First-principles data

Calculations on zinc blende GaSb (F-43m, No. 216) (-2% [001] uniaxial strain) with DFT (PBE) yield a theoretical band gap of 0.00 eV. When unstrained GaSb (F-43m) is measured, the band gap is 0.8 eV (80 K, optical absorption edge).
Calculations on CaBe₂N₂ (I4/mcm, No. 140) with HSE06@PBE yield a theoretical band gap of 3.85 eV.
Calculations on ScPd₃ (Pm-3m, No. 221) (in the TiPd₃ lattice) with DFT (PBEsol) yield a theoretical band gap of 0.00 eV.
With WC, we obtain for hexagonal ReB₂ (+1% [0001] uniaxial strain) a theoretical band gap of 0.00 eV.
Calculations on BaCd₂P₂ (P-3m1, No. 164) with HSE06@PBE yield a theoretical band gap of 1.50 eV. In experiments on it, the band gap is 1.46 eV (powder, photoluminescence).
Calculations on In₂BP₂As (I-4m2, No. 119) with DFT (PBEsol) yield a theoretical band gap of 0.00 eV.
With HSE03, we obtain for cubic antiperovskite Ca₃NSb a theoretical band gap of 0.92 eV.
Calculations on CsBr₂F (P4/mmm, No. 123) ((001) in-plane biaxial strain of +1%) with DFT (PBEsol) yield a theoretical band gap of 1.73 eV.
With GW (G0W0 from PBE), we obtain for InBr (Cmcm) a theoretical band gap of 1.35 eV. In the lab, InBr (Cmcm) shows a band gap of 2.13 eV (single crystal, 2 K, wavelength-modulated absorption).
With HSEsol, we obtain for SnHgS₂ (P-4m2, No. 115) a theoretical band gap of 0.52 eV.
With DFT (PBEsol), we obtain for fluorite-type SrCl2 (Fm-3m) (+2% biaxial strain in the (001) plane) a theoretical band gap of 5.00 eV. In experiments on unstrained SrCl2 (Fm-3m), the band gap is 7.5 eV.
With DFT (PBEsol), we obtain for cubic BAs (F-43m, No. 216) (under 16 GPa) a theoretical band gap of 0.99 eV. Experimentally, BAs (F-43m) at ambient pressure has a band gap of 1.8 eV (approximate value).
Calculations on KH (Fm-3m) with r2SCAN meta-GGA yield a theoretical band gap of 3.89 eV.
With DFT (PBEsol), we obtain for HfCu₂In (Fm-3m, No. 225) a theoretical band gap of 0.00 eV.
Calculations on Ru₂AlSi (P4/mmm, No. 123) with WC yield a theoretical band gap of 0.00 eV.
With WC, we obtain for rock salt ScN (Fm-3m, No. 225) (+2.4% [110] uniaxial strain) a theoretical band gap of 0.00 eV. In experiments on unstrained ScN (Fm-3m), the band gap is 0.9 eV.